Simulation summary

According to GGA-PBE, cubic double perovskite TaYBa2O6 (-2% uniaxial strain along [110]) (remark: without LO-TO splitting) has a highest phonon wavenumber at q = 0 (without LO–TO splitting) of 805 cm⁻¹.
As measured, unstrained Sb2Te3 (rhombohedral, R-3m) has a highest zone-centre phonon of 165 cm⁻¹ (Raman spectroscopy). At the PBE+D3(BJ) level, Sb2Te3 (R-3m) (+1% biaxial strain in the (0001) plane) (remark: without LO-TO splitting) shows a highest phonon wavenumber at q = 0 (without LO–TO splitting) of 165 cm⁻¹.
In experiments on unstrained Mg (hcp, P63/mmc), the highest zone-centre phonon is 7.23 THz (290 K, Γ3+ mode, from force-constant fit to measured phonon data). At the EAM (force field) level, α-Mg (-1.6% biaxial strain in the (11-20) plane) (remark: without LO-TO splitting) shows a highest phonon wavenumber at q = 0 (without LO–TO splitting) of 342 cm⁻¹.
At the GGA-PBE level, PbSiO3 (Pm-3m) (+0.8% biaxial strain in the (111) plane) (remark: without LO-TO splitting) shows a highest phonon wavenumber at q = 0 (without LO–TO splitting) of 514 cm⁻¹.
According to EAM (force field), Ni6PtFe (Pmm2) (remark: without LO-TO splitting) has a highest phonon wavenumber at q = 0 (without LO–TO splitting) of 307 cm⁻¹.
As measured, Si0.5Ge0.5 (diamond-type random alloy, Fd-3m) has a highest zone-centre phonon of 490 cm⁻¹ (film, 300 K, Raman scattering). According to GGA-PBE, SiGe (P-3m1) (remark: without LO-TO splitting) has a highest phonon wavenumber at q = 0 (without LO–TO splitting) of 467 cm⁻¹.
Experiment gives TiSrO3 (cubic perovskite, Pm-3m) a highest zone-centre phonon of 544 cm⁻¹ (single crystal, 300 K, infrared ellipsometry). According to GGA-PBEsol, TiSrO3 (P4mm) (remark: without LO-TO splitting) has a highest phonon wavenumber at q = 0 (without LO–TO splitting) of 543 cm⁻¹.
At the GFN1-xTB (tight binding) level, zinc-blende SnGe (remark: without LO-TO splitting) shows a highest phonon wavenumber at q = 0 (without LO–TO splitting) of 229 cm⁻¹.